Computed values

| Crystal | Space group | Method | Volume [Å3/atom] | lab value |
|---|---|---|---|---|
| chalcopyrite cadmium tin arsenide | - | PBEsol | 28.0 | - |
| sulvanite Cu3NbS4 | P-43m | revTPSS | 20.3 | volume = 20.80 Å³/atom (294 K, diffraction) |
| pyrite-type RuS2 | Pa-3 | HSE06 | 14.6 | volume = 14.72 Å³/atom (diffraction) |
| zirconium tin carbide MAX phase | P63/mmc, #194 | optB88-vdW | 18.1 | - |